Ga2Al2SiO8 [No. 12] | PBEsol | direction-averaged hole mass mh (harmonic mean) 3.284 m₀
PtCo [No. 221] | vdW-DF-C09 | net magnetic moment μ 1.12 Bohr magnetons per atom; vs observed: PtCo (tetragonal, P4/mmm): saturation moment per atom = 1.18 μB (low temperature)
BaCaF4 [P4/mmm] | GW (G0W0@PBE) | calculated band gap 9.25 eV
WNbS2Se2 [No. 6], -1.5% [010] uniaxial strain | GFN1-xTB (tight binding) | volume per atom 17.3 Å³ per atom
zinc-blende TiC | PBEsol | K0 173 GPa; vs observed: TiC (NaCl structure, Fm-3m): bulk modulus = 242 GPa (from elastic constants)
MgInAlO4 [R3m] | r2SCAN | lowest zone-center optical phonon frequency (negative if imaginary) 124.0 cm⁻¹
TaSi4C5 [No. 160] | GFN1-xTB (tight binding) | lowest zone-center optical phonon frequency (negative if imaginary) 71.43 cm⁻¹
Fe2RuBiO6 [No. 146] | PBEsol | cell length a 5.293 Å | unit-cell parameter c 14.02 Å | density ρ 7.580 g/cm^3 | avg. NN distance rNN 1.989 Å
Pt2SeTe, sheet | PET-OMat-S (machine-learned potential) | lowest zone-center optical phonon frequency (negative if imaginary) 90.33 cm⁻¹
ScPO4 [No. 82] | PBE+D3(BJ)-ATM | volume per atom 20.3 Å³ per atom; vs observed: ScPO4 (I41/amd): volume = 10.43 Å³/atom (diffraction)
Ga2CuInO4 [No. 187], -1.6% isotropic strain within the (10-10) plane | PBEsol | volume per atom 11.6 Å³ per atom
K5NaTe3 [P-62m] | HSE03 | calculated smallest valence-to-conduction band gap at the same k-point 1.617 eV
MgZnCl4 [P-4m2] | PET-MAD-S 1.6+D3(BJ) (machine-learned potential) | K0 19 GPa
hexagonal close-packed Ni | r2SCAN | lowest zone-center optical phonon frequency (negative if imaginary) 111.1 cm⁻¹
hexagonal WC [No. 187], -3% isotropic strain within the (0001) plane | r2SCAN | density of states within about 0.2 eV of the Fermi energy 0.139 states/eV per atom
ordered WS1.75Se0.25 [No. 156], +2.4% [1-100] uniaxial strain | GFN1-xTB (tight binding) | E_strain 5.661 meV per atom | σ_uniaxial (tensile > 0) 4.282 GPa